formula & space group & case & theory & remark & result & lab value \\
\hline
VMo$_5$Ni$_2$ & P$\bar{4}$m2 & - & DFT-r2SCAN & - & v$_L$ (polycrystal) 6.472 km s⁻¹; shear sound speed (polycrystalline) 3.390 km s⁻¹; θ$_D$^el 468.1 K & - \\
c-BAs & - & uniaxial [001] strain of -1% & DFT-PBEsol & - & elastic strain energy 1.079 meV per atom; uniaxial normal stress (compression negative) -2.456 GPa & - \\
K2Na2SSe & P4mm & - & DFT-PBEsol & - & cell volume per atom 26.8 A^3/atom & - \\
ZnCd5Se6 & C2 & - & DFT-HSE06 & - & cell volume per atom 24.8 A^3/atom & - \\
Rb$_2$PBr$_5$ & I4mm & - & PET-OMat-S (machine-learned potential) & - & K$_0$ 9 GPa & - \\
TaNbCo6Al4 & I4/mmm & -2.25% biaxial strain in the (001) plane, other dimensions held & WC & - & density of states within about 0.4 eV of the Fermi energy 0.521 states/eV per atom & - \\
Al$_2$BP$_2$As & P3m1 & -0.5% (10$\bar{1}$0) biaxial strain & DFT-r2SCAN & - & cell length c 9.172 Å; calculated density 3.068 g/cm3; mean distance to the closest neighbouring atom 2.182 Å; d$_{min}$(P–first shell) 1.964 Å; maximum first-shell P–neighbour separation r$_{max}$ 2.346 Å; lattice strain Δd/d$_0$ of the (10$\bar{1}$0) planes 0.297 % & - \\
SnS$_2$ & Fd$\bar{3}$m & uniaxial [001] strain of -2.4% & DFT-PBEsol & - & softest optical mode frequency at q = 0 (negative if unstable) 55.84 cm^-1 & - \\
RhPt3 & P4/mmm & - & PBEsol+SOC & doubtful & Fermi velocity averaged over the Fermi surface 2.824 10⁵ m/s & - \\
LaRhGe$_3$ & I4mm & - & DFT-HSE06 & - & cell volume per atom 19.6 A^3/atom & - \\
rock-salt TiN & Fm-3m & - & DFT-PBEsol & - & cell volume per atom 9.3 A^3/atom & volume 9.49 Å³/atom (diffraction) \\
L12 HfPt$_3$ & - & -2.25% (001) biaxial strain & DFT-r2SCAN & - & density of states within about 0.2 eV of the Fermi energy 0.061 states/eV per atom; elastic strain energy 21.54 meV per atom; mean in-plane stress σ$_∥$ (positive = tensile) -9.914 GPa & - \\
RhPt$_2$Mg$_3$ & P4/mmm & - & rVV10 & - & calculated VBM–CBM gap 0.00 eV & - \\
In$_4$Al$_2$As$_3$Sb$_3$ & P3m1 & - & DFT-r2SCAN & - & calculated density 5.124 g/cm3; mean distance to the closest neighbouring atom 2.641 Å; unit cell dimension a 4.374 Å; cell length c 21.58 Å; average distance from the Al site to its 4 nearest neighbors 2.602 Å & - \\
RuNi$_2$Si$_3$ & P4/mmm & - & DFT-PBEsol & - & softest optical mode frequency at q = 0 (negative if unstable) 97.88 cm^-1 & - \\
Ba$_2$CdTeO$_6$ & R$\bar{3}$ & +2.4% (0001) biaxial strain & DFT-PBEsol & - & calculated VBM–CBM gap 1.22 eV & unstrained Ba2CdTeO6 (I4/m): band gap 3.3 eV (powder, diffuse reflectance) \\
CsCl-type CoSi & - & - & DFT-r2SCAN & - & calculated density 6.860 g/cm3; mean distance to the closest neighbouring atom 2.392 Å; unit cell dimension a 2.762 Å; shortest Co nearest-neighbor distance 2.392 Å & CoSi (cubic, P213): density 6.6 g/cm³ \\
wurtzite MgTe & P63mc & +3% shear strain between [11-20] and [1-100] & DFT-r2SCAN & without LO-TO splitting & highest-frequency Γ mode without LO–TO splitting 265 cm^-1 & - \\
HfSnSe$_2$Te$_2$ & P3m1 & - & r2SCAN+rVV10 & without LO-TO splitting & highest-frequency Γ mode without LO–TO splitting 226 cm^-1 & - \\
SrCuSn & P4/nmm & - & DFT-PBEsol & - & density of states within about 0.2 eV of the Fermi energy 0.524 states/eV per atom; Voigt–Reuss–Hill shear modulus 24.76 GPa; VRH-averaged elastic modulus E 63.21 GPa; C$_{11}$ 98.35 GPa; C$_{12}$ 24.95 GPa; C$_{13}$ 27.52 GPa & - \\
Au2In3Ag & P-4m2 & - & HISS & - & density of states within about 0.2 eV of the Fermi energy 0.306 states/eV per atom & - \\
LiCNS & R3m & - & DFT-PBEsol & - & cell volume per atom 20.4 A^3/atom & - \\
In$_4$BP$_2$As$_3$ & R3m & - & DFT-HSE06 & doubtful: it includes the strain energy of another functional's geometry & ΔE$_f$ -0.08 eV/atom & - \\
Al5PAs2Sb2 & R3m & - & PET-MAD-S 1.6 (machine-learned potential) & - & softest optical mode frequency at q = 0 (negative if unstable) 42.08 cm^-1; average lattice thermal conductivity at room temperature 28.61 W/m-K; in-plane (⊥ c) lattice thermal conductivity at room temperature 34.26 W/m-K; isotopically pure lattice thermal conductivity κ$_{pure}$ at room temperature, averaged over x, y and z 28.94 W/m-K & - \\